DFT results

With PBEsol, we obtain for LaScO₂Te (I4mm, No. 107) a mean electron mass of 1.39 electron masses.
With vdW-DF-cx, we obtain for BaYLiAg (I4/mmm) a calculated band gap of 0.00 eV.
Calculations on ErFe₂Si₂ (I4/mmm, No. 139) (-2% equibiaxial strain in (001)) with SevenNet-l3i5 (machine-learned potential) yield an energy relative to the unstrained cell of 7.735 meV/atom and a mean in-plane stress, positive in tension of -3.967 GPa.
Calculations on Sc6As2PS3 (C2/m) with r2SCAN yield a volume of 18.9 Å³ per atom.
With HSE06, we obtain for Nb₂VAu (Ama2, No. 40) a density of states within about 0.2 eV of the Fermi level of 0.633 states/eV per atom, a spin polarisation near the Fermi level of 20.75 % and a largest spin moment on one atom of 1.721 μB.
Calculations on ZrCuAl₂ (Cmcm, No. 63) with LDA (VWN) yield a density of states within about 0.2 eV of the Fermi level of 0.725 states/eV per atom.
With HSE06, we obtain for Tl₂KGaF₆ (Fm3̄m, No. 225) a calculated smallest direct gap of 5.955 eV.
With LDA, we obtain for TaPtAl (F4̄3m, No. 216) a calculated smallest direct gap of 0.487 eV.
Calculations on MgCd₃S₃Se (P3m1, No. 156) (at a pressure of 3 GPa) with LDA yield a calculated smallest direct gap of 1.025 eV.
With HSE06, we obtain for SrLu2S2H4 (I4/mmm) (+1% uniaxial strain along [100], other dimensions held) a lowest optical phonon at the zone centre (negative if imaginary) of 68.76 cm⁻¹.
Calculations on gallia (Ga₂O₃) (R3̄, No. 148) with PET-OMAD-S+D3(BJ) (machine-learned potential) yield a volume of 10.0 Å³ per atom. When Ga2O3 (C2/m) is measured, the volume is 10.44 Å³/atom (273 K, diffraction).
With r2SCAN, we obtain for Y2InO (R-3m) a density of 6.212 g/cm³, a mean distance to the nearest neighbour of 2.626 Å, a lattice constant a of 3.541 Å, a lattice constant c of 22.80 Å and a mean distance from the O site to its 6 nearest neighbours of 2.427 Å.
Calculations on AgBrCl (P2₁/m, No. 11) ([010] axis strained uniaxially by +1%) with GFN1-xTB (tight binding) (remark: doubtful: it relaxed to a cell whose proportions differ from the given one's by over 8%) yield a lowest optical phonon at the zone centre (negative if imaginary) of 26.60 cm⁻¹.
Calculations on AgCuMn₂O₄ (P6̄m2, No. 187) with PBEsol (remark: not the ground state) yield a net moment of 1.00 μB per atom.
Calculations on MgHg₃Se₃Te (P3m1, No. 156) with r2SCAN yield a lowest optical phonon at the zone centre (negative if imaginary) of 16.51 cm⁻¹.
With PET-OMAD-S (machine-learned potential), we obtain for Mg₂Hg₂SSe₃ (P3m1, No. 156) (-3% equibiaxial strain in (101̄0)) (remark: without LO-TO splitting) a top optical phonon of 346 cm⁻¹.
With r2SCAN, we obtain for In₂BP₃ (I4̄m2, No. 119) (under uniaxial strain of +3% in the [001] direction, other dimensions fixed) an energy relative to the unstrained cell of 8.926 meV/atom and a uniaxial stress, positive in tension of 4.740 GPa.
With TM, we obtain for CuAgAl2Se2Te2 (P1) a calculated band gap of 1.33 eV.
Calculations on Ti₂MoRu₉ (P3̄m1, No. 164) with PBEsol yield a bulk modulus of 290 GPa.
With HSE06, we obtain for Ba₂CaB₂S₆ (C2/m, No. 12) a volume of 24.3 Å³ per atom.
With BLYP, we obtain for HfCrAg (P4/nmm, No. 129) (using the HfNbAg cell parameters) a calculated band gap of 0.00 eV.
Calculations on FeRh₂In (P4/mmm, No. 123) (under uniaxial strain of -4.5% in the [100] direction, other dimensions fixed) with N12 yield a net moment of 1.02 μB per atom.
Calculations on Ti₂SiAsTe₂ (P4̄m2, No. 115) with rVV10 yield a lowest optical phonon at the zone centre (negative if imaginary) of 65.24 cm⁻¹.
Calculations on MoNb₄CN₄ (P3m1, No. 156) with HSE06 yield a calculated band gap of 0.00 eV.